First-principles data

## HgSnSe(11-20) surface (P3m1, No. 156), 10.3 Å thin film
DFT-LDA results
remark: doubtful: it includes the strain energy of another functional's geometry
E_surf: 0.41 J m⁻²

## Cd2SSe(100) surface (Pmmn, No. 59), 5.8 Å thin film
HSE06 hybrid DFT results
DOS within ~0.2 eV of E_F: 0.111 states/eV per atom

## ScSbSe2Te (P1, No. 1), neutral Sc-site vacancy (next to 6 Se), 30-atom simulation cell
r²SCAN+D3(BJ) results
average outward breathing displacement of the defect's nearest neighbours: 0.134 Å
largest displacement of a host atom: 0.229 Å

## Co6Al3Ga5 (Pm)
N12 results
DOS within ~0.4 eV of E_F: 0.708 states/eV per atom

## Li3YAs2, (10-10) surface slab, slab thickness of about 11 Å, indexed in the ordered cell, Li atoms nearest the surface replaced with Na
DFT (PBEsol) results
mean nearest-neighbour (NN) spacing: 2.637 Å
thickness excluding van der Waals radii: 11.17 Å
distance from a substituted site to the nearest host atom in the film: 2.940 Å

## Ti3Co2Cu (P-3m1, No. 164)
r2SCAN meta-GGA results
DOS within ~0.2 eV of E_F: 0.598 states/eV per atom
electron spin polarization in an energy window around E_F: 35.43 %
maximum spin magnetic moment on a single atom: 1.485 μ_B

## Mo4As3P (Pm, No. 6)
MACE-MPA-0 (machine-learned potential) results
Hill shear modulus: 110.1 GPa
VRH-averaged elastic modulus E: 279.9 GPa
maximum phonon frequency at Γ (simulation cell): 333.7 1/cm
enthalpy of mixing ΔH_mix from the Pnma end members MoAs and MoP: 10.15 meV atom⁻¹
ν_H: 0.271
longitudinal acoustic velocity (polycrystalline average): 6.455 km/s

## InAlPSb (P3m1, No. 156)
DFT (PBEsol) results
volume: 27.1 Å^3/atom

## Co2NiAl4(11-20) surface (R3m, No. 160), 5.4 Å thin film
r2SCAN meta-GGA results
mean nearest-neighbour (NN) spacing: 2.396 Å
distance between the top and bottom atomic planes of the slab: 4.388 Å
shortest interatomic distance d_min: 2.310 Å

## LiSrAs (Pnma, No. 62)
DFT (PBEsol) results
volume: 22.5 Å^3/atom
experiment: volume = 23.13 Å³/atom (295 K, diffraction)

## Cd4SnGeO8 (C2/m, No. 12)
HSE06 hybrid DFT results
a-axis length: 11.23 Å
cell parameter along the b axis: 6.360 Å
c-axis length: 6.267 Å

## YCr4Cu3O12 (Im-3), W substituting for Cr, 1 in 8
DFT (PBEsol) results
substitution energy E_sub: -0.95 eV

## Mg4CuIn (C2/c), (100) surface, 7.6 Å film
HSE06 hybrid DFT results
calculated band-gap energy: 0.00 eV

## Ba3GeO (Pnma), (001) surface, 14.9 Å film
HSE06 hybrid DFT results
E_surf: 0.43 J m⁻²

## Sc3Ru2IrAl3(10-10) surface (P-62m, No. 189), 11.7 Å thin film
r2SCAN meta-GGA results
work function: 3.44 eV

## Sc4RhGa3 (P4/mmm, No. 123)
r2SCAN meta-GGA results
DOS within ~0.2 eV of E_F: 0.470 states/eV per atom